## h-BN, +3% uniaxial strain along [11-20]
rev-vdW-DF2 results
calculated direct gap E_g,dir: 3.400 eV
observed: BN (hexagonal (h-BN), P63/mmc): smallest direct gap = 6.45 eV (film, doped, 300 K, photocurrent excitation spectroscopy)

## ZrSnSr₂O₆ (space group Fm3̄m, #225)
LDA results
calculated direct gap E_g,dir: 4.031 eV

## Ag₄ScKO₄ (space group I4̄m2, #119), at 20 GPa
mBJ results
calculated direct gap E_g,dir: 1.989 eV

## SnSi₅ (space group I4̄m2, #119)
PBE0@PBE results
calculated direct gap E_g,dir: 1.463 eV

## ordered Mg₀.₃₇₅Zn₀.₆₂₅O (space group P3m1, #156), P3m1 order with 25% unlike pairs
PBE results
calculated direct gap E_g,dir: 1.372 eV

## Sb₂STe₂, two-dimensional structure, +2.4% biaxial strain in its plane
PW91 results
calculated direct gap E_g,dir: 0.760 eV

## GaS, two-dimensional structure, on the lattice of GaSe
HSE06 results
calculated direct gap E_g,dir: 2.705 eV

## Cs2NaI3 (space group P-3m1)
HSE06@PBE results
calculated direct gap E_g,dir: 4.589 eV

## In₂SrP₂ (space group P6₃/mmc, #194)
HSE06@PBE results
calculated direct gap E_g,dir: 1.010 eV

## ZrRbCsCl₆ (space group F4̄3m, #216)
PBE results
calculated direct gap E_g,dir: 3.687 eV

## ordered In₀.₂₅Ga₀.₃₇₅Al₀.₃₇₅N (space group Pm, #6), Pm order with 53% unlike pairs
HSE06@PBE results
calculated direct gap E_g,dir: 2.235 eV

## AgK₅Se₃ (space group P6̄2m, #189), +0.75% biaxial strain in the (0001) plane
PBE+D3 results
calculated direct gap E_g,dir: 1.127 eV

## rock-salt MgO, +4.5% biaxial strain in the (111) plane, other dimensions held
LAK results
calculated direct gap E_g,dir: 4.827 eV
observed: unstrained MgO (rock salt, Fm-3m): band gap = 7.7 eV

## ScZnInO4 (space group R3m)
PBE results
calculated direct gap E_g,dir: 1.939 eV

## Zn2SnGeO6 (space group R3)
HSE06@PBE results
calculated direct gap E_g,dir: 2.881 eV

## GeSb₂STe₃, two-dimensional structure
LDA results
calculated direct gap E_g,dir: 0.458 eV